DFT results

silica (SiO$_2$) (space group R$\bar{3}$), gallium at the silicon position (GaSi), x_Ga = 8.33%; HSE06; lattice parameter c 7.449 Å; ⟨d$_{NN}$⟩ (dopant site, 4-fold coordination) 1.810 Å; per-atom volume change ΔV/V$_0$ 0.249 %
Ga2S2Te (space group I41md), Sn substituting for S, 1 in 16; HSE06; lattice parameter c 10.54 Å; ⟨d$_{NN}$⟩ (dopant site, 3-fold coordination) 2.590 Å; per-atom volume change ΔV/V$_0$ 3.774 %
Sn$_2$TiO$_4$ (space group P4$_2$/mbc), palladium at the tin position (PdSn), sublattice concentration 1/8; r2SCAN; lattice parameter c 5.963 Å; ⟨d$_{NN}$⟩ (dopant site, 3-fold coordination) 2.414 Å; per-atom volume change ΔV/V$_0$ -3.195 %
HfSnS2Se2 (space group P3m1), Cl substituting for Se (site 2 of 4), 1 in 16; r2SCAN+D3(BJ) (remark: doubtful); lattice parameter c 24.28 Å
SrTa$_4$O$_{11}$ (space group P6$_3$22), phosphorus at the oxygen position (PO) (site 2 of 3), sublattice concentration 1/22; HSE06; lattice parameter c 12.28 Å; ⟨d$_{NN}$⟩ (dopant site, 2-fold coordination) 2.422 Å; per-atom volume change ΔV/V$_0$ 3.983 %
PNF$_2$ (space group Cmc2$_1$); HSE06+D3; lattice parameter c 4.989 Å; vs measured: a = 8.69, b = 5.38, c = 4.86 Å (diffraction, on the paper's own axes)
beryllium oxide (BeO) (space group P4$_2$/mnm), platinum at the beryllium position (PtBe), x_Pt = 12.5%; PBEsol; lattice parameter c 2.726 Å; ⟨d$_{NN}$⟩ (dopant site, 4-fold coordination) 2.051 Å; per-atom volume change ΔV/V$_0$ 13.78 %
Ti$_3$GaO$_6$ (space group R3); r2SCAN (remark: doubtful: two programs disagree under PBEsol); lattice parameter c 13.98 Å
La6IrCoPt2 (space group R3), Y substituting for La (site 2 of 2), 1 in 24; r2SCAN (remark: doubtful: two programs disagree under PBEsol); lattice parameter c 19.91 Å
BiCo$_2$F$_9$ (space group P321), oxygen at the fluorine position (OF) (next to 1 Co), sublattice concentration 1/27; r2SCAN (remark: not the ground state; doubtful: the cells may differ in a second way, such as a distortion that only some of them made, so their differences needn't come from the stated change); lattice parameter c 7.322 Å; per-atom volume change ΔV/V$_0$ -0.233 %
CsH$_5$P$_2$O$_8$ (space group P$\bar{1}$); HSE06 (remark: doubtful: two programs disagree under PBEsol); lattice parameter c 8.395 Å
Pb2SSe (space group Pm), Te substituting for S (site 1 of 3), 1 in 12; r2SCAN; lattice parameter c 9.639 Å; ⟨d$_{NN}$⟩ (dopant site, 6-fold coordination) 3.186 Å